Calculated properties

When rhombohedral W4C3 (#160) is calculated with BEEF-vdW, the calculated band gap is 0.00 eV. We ran r²SCAN on monoclinic Cs3KAg2As2 (#6) and found that its calculated band gap is 1.27 eV. We ran r2SCANh on monoclinic Cu2Ga2Te3Se (#5) and found that its calculated band gap is 1.21 eV. When orthorhombic GaAl2P2Sb (#44) is calculated with evGW0@r2SCAN, the calculated band gap is 1.72 eV. We ran HSE on cubic Na3N (#221) and found that its calculated band gap is 0.00 eV. We ran r2SCAN+rVV10 on tetragonal CrNi2PtN (#123) and found that its calculated band gap is 0.00 eV. We ran HSE on Hf2ZrCN2 (I4mm) and found that its calculated band gap is 0.00 eV. We ran r²SCAN on tetragonal AgZnSbO4 (#82) and found that its calculated band gap is 0.85 eV. When 1T-PtS2 (#164) (+0.75% [1-100]/[0001] shear strain) is calculated with mTASK, the calculated band gap is 1.27 eV. Experiment gives unstrained PtS2 (P-3m1) a band gap of 0.7 eV (powder, quoted from Hulliger). We ran DD-r2SCANH+SOC on orthorhombic InSbS3 (#36) (using the InAsS3 cell parameters) and found that its calculated band gap is 1.05 eV. We ran HSE on B1 YN (+1.5% equibiaxial strain in (001), other strain components zero) and found that its calculated band gap is 1.07 eV. Experiment gives unstrained YN (Fm-3m) a band gap of 1.5 eV. When cubic BaSrCaWO6 (#216) (using the BaSrCaSeO6 cell parameters) is calculated with DD-r2SCANH, the calculated band gap is 5.22 eV. We ran r²SCAN on monoclinic Cu2ZrTe3 (#12) (under 6 GPa pressure) and found that its calculated band gap is 0.00 eV. When cubic TiMnRhSn (#216) is calculated with HSE12, the calculated band gap is 1.03 eV. We ran HSEsol+SOC on ZrPtS3Te (P3m1) (+0.5% biaxial strain in the (0001) plane) and found that its calculated band gap is 0.49 eV. We ran HSE on tetragonal K2TlTaSe4 (#121) and found that its calculated band gap is 2.96 eV. We ran r2SCAN+D3(BJ) on VMoS4 (Pm) (on the lattice of ZrMoS4) and found that its calculated band gap is 0.00 eV. We ran HSE on tetragonal RbK2ReO4 (#82) (under biaxial strain of +0.8% in the (001) plane) and found that its calculated band gap is 3.43 eV. When orthorhombic Sr2Mg2HfScPt4 (#21) is calculated with optPBE-vdW, the calculated band gap is 0.00 eV. We ran HSE on ZnO (P3m1) (+2.4% biaxial strain in the (0001) plane, other dimensions held) and found that its calculated band gap is 2.31 eV. When unstrained ZnO (hexagonal (C6v)) is measured, the band gap is 3.44 eV (single crystal, direct). When tetragonal Ti2ZrZn (#99) is calculated with HSE, the calculated band gap is 0.00 eV. When rhombohedral BaSbO3 (#148) is calculated with GGA-PBEsol, the calculated band gap is 0.68 eV. As measured, BaSbO3 (breathing-distorted cubic perovskite, Fm-3m) has a smallest direct gap of 2.54 eV (powder, 300 K, diffuse reflectance spectroscopy). We ran HSE on tetragonal ScYN2 (#129) and found that its calculated band gap is 1.03 eV. We ran HSE06+D3(BJ) on Mg3InAlS6 (R3m) and found that its calculated band gap is 1.62 eV.